When Pb5S2Se2Te in R3m is calculated with DFT (PBEsol), the lattice parameter a is 4.305 Å, the unit-cell parameter c is 52.70 Å, the calculated density is 8.161 g/cc and the average nearest-neighbour interatomic distance is 3.019 Å.
We ran r2SCAN meta-GGA on Hf6N2O in P-31m (at p = 2.5 GPa) and found that its lattice parameter a is 5.551 Å, its unit-cell parameter c is 5.089 Å, its calculated density is 13.64 g/cc, its average nearest-neighbour interatomic distance is 2.234 Å, its shortest Hf–neighbor distance in the first coordination shell is 2.230 Å and its longest Hf–X distance (X = first-shell neighbor) is 2.267 Å.
We ran r2SCAN+D3(BJ) on SbS2 in C2/m and found that its lattice parameter a is 15.29 Å, its lattice parameter b is 3.906 Å, its unit-cell parameter c is 11.59 Å, its calculated density is 4.308 g/cc, its average nearest-neighbour interatomic distance is 2.333 Å and its angle β between the conventional lattice vectors a and c is 124.1 deg.
We ran DFT (PBEsol) on Au4SnSiBi4 in Pm (-0.75% biaxial strain in the (001) plane) and found that its lattice parameter a is 5.610 Å, its lattice parameter b is 4.030 Å, its unit-cell parameter c is 11.05 Å, its calculated density is 11.76 g/cc, its average nearest-neighbour interatomic distance is 2.700 Å and its shortest Si–neighbor distance in the first coordination shell is 2.391 Å.
We ran r2SCAN meta-GGA on RhSi2 in Fm-3m and found that its lattice parameter a is 5.640 Å, its calculated density is 5.889 g/cc, its average nearest-neighbour interatomic distance is 2.442 Å and its Rh–neighbour distance averaged over the 8 closest atoms is 2.442 Å.
We ran DFT (PBEsol) on HfTi2O in Cmmm and found that its lattice parameter a is 4.559 Å, its lattice parameter b is 8.292 Å, its unit-cell parameter c is 2.989 Å, its calculated density is 8.530 g/cc and its average nearest-neighbour interatomic distance is 2.122 Å.
We ran r2SCAN meta-GGA on TaAs in I4_1md (uniaxially strained by +0.5% along [001]) and found that its lattice parameter a is 3.434 Å, its unit-cell parameter c is 11.80 Å, its calculated density is 12.21 g/cc, its average nearest-neighbour interatomic distance is 2.614 Å, its shortest Ta–neighbor distance in the first coordination shell is 2.614 Å and its longest Ta–X distance (X = first-shell neighbor) is 2.618 Å. In the lab, unstrained TaAs (body-centred tetragonal, I41md) shows a = 3.437, c = 11.656 Å (earlier structural studies).
When Al4GaN5 in Immm (uniaxially strained by -3% along [010]) is calculated with r2SCAN meta-GGA, the lattice parameter a is 2.908 Å, the lattice parameter b is 3.952 Å, the unit-cell parameter c is 14.56 Å, the calculated density is 4.917 g/cc, the average nearest-neighbour interatomic distance is 1.976 Å and the shortest Ga–neighbor distance in the first coordination shell is 1.976 Å.
We ran r2SCAN meta-GGA on ZrSi2CGe2 in Imm2 and found that its lattice parameter a is 3.186 Å, its lattice parameter b is 3.884 Å, its unit-cell parameter c is 18.15 Å, its calculated density is 4.504 g/cc, its average nearest-neighbour interatomic distance is 2.182 Å and its shortest Ge–neighbor distance in the first coordination shell is 2.379 Å.
When Ba2SrCaTe4 in P2/m is calculated with r2SCAN meta-GGA, the lattice parameter a is 8.330 Å, the lattice parameter b is 4.811 Å, the unit-cell parameter c is 8.345 Å, the calculated density is 4.807 g/cc, the average nearest-neighbour interatomic distance is 3.347 Å and the angle β between the conventional lattice vectors a and c is 109.4 deg.
We ran r2SCAN meta-GGA on Mg3BeSeTeS2 in Cm and found that its lattice parameter a is 14.75 Å, its lattice parameter b is 4.085 Å, its unit-cell parameter c is 7.044 Å, its calculated density is 3.090 g/cc, its average nearest-neighbour interatomic distance is 2.346 Å and its angle β between the conventional lattice vectors a and c is 116.8 deg.
When Pt2Ge2TeS in P2_1 (at p = 10 GPa) is calculated with r2SCAN meta-GGA, the lattice parameter a is 5.983 Å, the lattice parameter b is 5.989 Å, the unit-cell parameter c is 5.992 Å, the calculated density is 10.76 g/cc, the average nearest-neighbour interatomic distance is 2.422 Å and the shortest Te–neighbor distance in the first coordination shell is 2.544 Å.
We ran r2SCAN meta-GGA on SnGe5Si2 in Cmm2 (+1.5% (001) biaxial strain) and found that its lattice parameter a is 8.212 Å, its lattice parameter b is 8.232 Å, its unit-cell parameter c is 5.665 Å, its calculated density is 4.666 g/cc, its average nearest-neighbour interatomic distance is 2.473 Å and its shortest Ge–neighbor distance in the first coordination shell is 2.448 Å.
We ran r2SCAN meta-GGA on ZrGeO4 in I41/a (+1.5% biaxial strain in the (001) plane) and found that its lattice parameter a is 4.946 Å, its unit-cell parameter c is 10.46 Å, its calculated density is 5.915 g/cc, its average nearest-neighbour interatomic distance is 1.847 Å, its shortest Ge–neighbor distance in the first coordination shell is 1.782 Å and its longest Ge–X distance (X = first-shell neighbor) is 1.782 Å. In the lab, unstrained ZrGeO4 (I41/a) shows a = 4.866, c = 10.55 Å.
When WV2Si6 in C222 is calculated with r2SCAN meta-GGA, the lattice parameter a is 4.580 Å, the lattice parameter b is 7.906 Å, the unit-cell parameter c is 6.368 Å, the calculated density is 6.542 g/cc and the average nearest-neighbour interatomic distance is 2.475 Å.
We ran r2SCAN meta-GGA on RhW2Ta3 in P4/mmm and found that its lattice parameter a is 3.221 Å, its unit-cell parameter c is 9.573 Å, its calculated density is 16.95 g/cc, its average nearest-neighbour interatomic distance is 2.767 Å and its Rh–neighbour distance averaged over the 14 closest atoms is 2.962 Å.